DFT results

Ba₂IrCuO₆ [Fm-3m, no. 225] was studied in LDA, where its D(E) averaged from about 0.2 eV below to about 0.2 eV above EF equals 1.165 states/eV per atom. TlInP₂S₆ [P2₁, no. 4] was studied in r²SCAN, where its mean atomic volume equals 26.3 A^3/atom. As measured, unstrained MnRe2O8 (phase not stated) has a density of 5.12 g/cm³. As measured, unstrained MnRe2O8 (trigonal, P-3m1) has a = 5.869, c = 6.076 Å. manganese(II) perrhenate [P-3m1, no. 164] (biaxially strained by +1.5% in the (0001) plane) was studied in r2SCAN+rVV10 (remark: not the ground state; doubtful), where its c-axis length equals 5.622 Å, its density equals 5.421 g/cm3 and its (0001) out-of-plane strain equals -4.946 %. Mn4AuAl5 [P4/mmm] was studied in PBEsol, where its D(E) averaged from about 0.2 eV below to about 0.2 eV above EF equals 0.508 states/eV per atom, its spin polarization near EF equals -34.23 %, its maximum atom-resolved spin moment equals 2.224 μ_B, its magnetocrystalline anisotropy K per atom (K > 0 for an easy axis) equals 0.103 meV atom⁻¹, its Ku equals 1.236 MJ/m³ and its mL (most magnetic element) equals 0.031 μ_B. Within HSE06, CdIn₂SiO₆ [R3, no. 146] is found to have a computed bandgap of 2.92 eV. CeLi2In [Fm-3m] was studied in r²SCAN, where its magnetization M equals 0.27 μB per atom. Within r2SCAN+rVV10, CaCoGe [Pnma] (at 6 GPa) is found to have a D(E) averaged from about 0.4 eV below to about 0.4 eV above EF of 0.676 states/eV per atom and an enthalpy with the P4/nmm phase taken as zero of 51.70 meV atom⁻¹. When C6N12O16 (P21/c) at ambient pressure is measured, the volume is 12.14 Å³/atom (298 K, diffraction). C₆N₁₂O₁₆ [P2₁/c, no. 14] (external pressure of 3 GPa) was studied in rVV10, where its mean atomic volume equals 10.4 A^3/atom. Within PBEsol, In2O3 [Cmc21] (+3% biaxial strain in the (001) plane) is found to have a strain energy Es of 10.77 meV atom⁻¹ and a mean in-plane stress (negative in compression) of 2.933 GPa. Na₂UBr₆ [Fm-3m, no. 225] was studied in PBEsol (remark: doubtful), where its D(E) averaged from about 0.2 eV below to about 0.2 eV above EF equals 1.102 states/eV per atom and its spin polarization near EF equals 100 %. Within AM05, ZnSnO3 [I4/mcm] is found to have a mean atomic volume of 11.9 A^3/atom. Within r²SCAN, Mg₅AgIn [P4/mmm, no. 123] is found to have a density of 3.728 g/cm3, a mean nearest-neighbor separation of 2.864 Å, an a of 4.611 Å, a c-axis length of 7.213 Å and a ⟨d⟩ from the Ag site to its 8 NNs of 2.771 Å. Within EAM (force field), bcc silver (uniaxial strain ε = +3.6% along [001]) is found to have a strain energy Es of -1.111 meV atom⁻¹ and a uniaxial stress σ (positive in tension) of -0.647 GPa. La₁₂NiAuIn₄ [P-62m, no. 189] was studied in PBEsol (remark: without LO-TO splitting), where its highest phonon wavenumber at q = 0 (without LO–TO splitting) equals 151 cm-1. Zn4SiGe3O12 [Cm] (+1% biaxial strain in the (010) plane) was studied in PBEsol, where its mean atomic volume equals 13.4 A^3/atom. RbKSrCr₂O₈ [R3m, no. 160] (biaxially strained by +4.5% in the (0001) plane) was studied in HSE06, where its mean atomic volume equals 16.8 A^3/atom.